DFT results

orthorhombic B3NP2 (Imm2), +3.6% axial strain along [001] at fixed cross-section by DFT-r2SCAN -> calculated lowest direct bandgap 1.447 eV
cubic zinc telluride (ZnTe) (F-43m), [001]–[110] shear strain: +6.75% by LDA (VWN) -> calculated lowest direct bandgap 0.770 eV [experimental value: unstrained ZnTe (cubic, F-43m): band gap = 2.25 eV (300 K)]
monoclinic Al5P4Sb (Cm), cell parameters taken from Ga5P4Sb by RS-DDH -> calculated lowest direct bandgap 1.451 eV
InGaAl2N4 (R-3m), at 20 GPa by DFT-PBEsol -> calculated lowest direct bandgap 3.000 eV
tetragonal AlBP2 (P-4m2), 8 GPa by DFT-HSE06 -> calculated lowest direct bandgap 1.413 eV
SrCu2Te2 (I4/mmm) by BLYP -> calculated lowest direct bandgap 0.614 eV
tetragonal GeSi7 (P-4m2), uniaxial [001] strain of -4.5% by DFT-HSE06 -> calculated lowest direct bandgap 0.624 eV
β-lutetium pyrosilicate, 16 GPa by DFT-HSE06 -> calculated lowest direct bandgap 6.707 eV [experimental value: Lu2Si2O7 (C2/m) at ambient pressure: optical gap = 7.15 eV (10 K, exciton peak in synchrotron VUV luminescence excitation)]
orthorhombic sodium tin bromide (NaSnBr3) (Cmc2_1), +1.5% biaxial strain parallel to (010) by LC-ωPBE -> calculated lowest direct bandgap 7.579 eV
rhombohedral ScInAl2N4 (R-3m), 5 GPa by DD-RSH-CAM -> calculated lowest direct bandgap 4.081 eV
Sn2S3Se (P-1), +0.8% biaxial strain in the (100) plane by HSE06+D3(BJ) -> calculated lowest direct bandgap 1.499 eV, energy difference ΔE with respect to the unstrained lattice 1.443 meV per atom, mean biaxial stress (tension positive) 1.244 GPa
trigonal Mg2STe (P3m1), +0.75% biaxial strain parallel to (0001) by DFT-HSE06 -> calculated lowest direct bandgap 2.406 eV, energy difference ΔE with respect to the unstrained lattice 0.781 meV per atom, mean biaxial stress (tension positive) 0.568 GPa
rhombohedral MgSnBr6 (R-3) by HISS+SOC -> calculated lowest direct bandgap 2.721 eV
rhombohedral TlKF2 (R-3m) by DFT-HSE06 -> calculated lowest direct bandgap 4.761 eV
NaClF2 (R-3m) by DD-RSH-CAM -> calculated lowest direct bandgap 7.798 eV
tetragonal CsLiS (P4/nmm) by TASK -> calculated lowest direct bandgap 4.425 eV
rhombohedral scandium(III) sulfide (Sc2S3) (R-3) by DD-RSH-CAM -> calculated lowest direct bandgap 3.273 eV [experimental value: Sc2S3 (Fddd): band gap = 2.78 eV]
delafossite silver indium oxide (R-3m), uniaxial [11-20] strain of -1% by DFT-HSE06 -> calculated lowest direct bandgap 2.524 eV, energy difference ΔE with respect to the unstrained lattice 0.682 meV per atom, uniaxial stress σ (positive in tension) -1.484 GPa [experimental value: unstrained AgInO2 (3-layer polytype, R-3m): smallest direct gap = 3.0 eV (powder, diffuse reflectance)]
hexagonal KBeAs (P-6m2) by DFT (LDA) -> calculated lowest direct bandgap 1.096 eV
K3ClBr2 (P-3m1), at 0.5 GPa by DFT-HSE06 -> calculated lowest direct bandgap 5.801 eV
orthorhombic CsKAuAs (Ama2) by HSEsol+SOC -> calculated lowest direct bandgap 1.569 eV, direction-averaged hole mass m_h (harmonic mean) 2.146 m_e, G_VRH 6.95 GPa, Young's modulus (Voigt–Reuss–Hill average) 18.70 GPa, Poisson's ratio (Hill) 0.346, longitudinal acoustic velocity (polycrystalline average) 2.279 km/s
Ca2PI (P-3m1) by HSE03 -> calculated lowest direct bandgap 1.988 eV
Zn2GeO4 (Cmmm), on the lattice of Zn2SnO4 by PBE0 -> calculated lowest direct bandgap 3.017 eV [experimental value: unstrained Zn2GeO4 (R-3): band gap = 4.9 eV (300 K)]
tetragonal zinc diarsenide (ZnAs2) (I4_122), cell parameters taken from CdAs2 by DFT-r2SCAN (remark: doubtful: the gap is so narrow that the bands may be crossed or inverted) -> calculated lowest direct bandgap 0.692 eV [experimental value: unstrained ZnAs2 (P21/c): band gap = 0.92 eV]